First-principles data

According to DFT-HSE06, Al3Ni2Ce in #191 has a unit-cell edge length a of 5.347 angstrom and a c of 4.010 angstrom. In experiments on it, a = 5.329, c = 4.052 Å (polycrystal, powder X-ray diffraction).